First-principles data

1. tetragonal Zn<sub>4</sub>ZrSb<sub>2</sub>As<sub>2</sub> [#123], ε<sub>biax</sub> = +3% in the (001) plane: PBE (remark: doubtful) strain energy 12.59 meV/atom
2. rhombohedral NiCu<sub>4</sub>Al<sub>2</sub> [#160]: PBE volume per atom 12.7 Å^3/atom
3. L12 Pd<sub>3</sub>Sn [#221]: PBEsol (remark: without LO-TO splitting) top zone-centre optical mode 206 1/cm
4. Al4PAs3 [Cm]: PBEsol (remark: doubtful) electron effective mass 0.34 m0
5. hexagonal Li<sub>8</sub>TiO<sub>6</sub> [#185]: PBEsol volume per atom 9.5 Å^3/atom
6. monoclinic H<sub>4</sub>NiO<sub>2</sub>BrCl [#8]: HSE06 max. atomic spin moment m<sub>s</sub> 1.687 Bohr magnetons
7. B32 LiGa: SevenNet-l3i5 (machine-learned potential) minimum optical phonon frequency ω<sub>min</sub> at the Γ point (imaginary modes negative) 109.7 1/cm
8. Cu2Se [Pn-3m]: r²SCAN (remark: doubtful) directional harmonic mean hole mass ⟨1/m<sub>h</sub>*⟩⁻¹ 0.766 m0 [experiment: Cu2Se (α, Fm-3m): hole mass 0.5 m_e]
9. orthorhombic YScInN<sub>3</sub> [#63]: SevenNet-0+D3(BJ) (machine-learned potential) polycrystalline transverse sound velocity 3.739 km s⁻¹, θ<sub>D</sub> from the mean sound velocity 529.2 K
10. GeO2 [I41/amd], on the lattice of TiO2: PBEsol computed band gap 1.48 eV [experiment: unstrained GeO2 (rutile, P42/mnm): band gap 4.68 eV (10 K, optical absorption)]
11. orthorhombic Pb<sub>3</sub>ZrTi<sub>2</sub>O<sub>9</sub> [#65], under 7.5 GPa pressure: r²SCAN electron effective mass 0.72 m0
12. orthorhombic Fe<sub>2</sub>Co<sub>3</sub>PtNi<sub>2</sub> [#47]: LDA D(E) averaged from about 0.2 eV below to about 0.2 eV above E<sub>F</sub> 0.878 states/eV per atom, spin polarization ratio near the Fermi energy -34.83 %, max. atomic spin moment m<sub>s</sub> 2.622 Bohr magnetons
13. trigonal GaAl<sub>2</sub>N<sub>3</sub> [#156]: PBE0@PBE computed smallest direct gap 4.971 eV [experiment: GaAl2N3 (alloy, P63mc): band gap 4.87 eV (film, optical transmittance and reflectance)]
14. orthorhombic InGaAlSb<sub>3</sub> [#44]: PET-OMat-S (machine-learned potential) volume per atom 32.2 Å^3/atom
15. triclinic ordered In<sub>0.6</sub>Ga<sub>0.2</sub>Al<sub>0.2</sub>Sb [#1], ordering with P1 symmetry, 40% of pairs unlike: PET-OMat-S (machine-learned potential) ΔH<sub>f</sub> -0.12 eV/atom
16. tetragonal Fe<sub>5</sub>Pt<sub>3</sub>Ni<sub>2</sub> [#123]: PBEsol ΔH<sub>f</sub> -0.11 eV/atom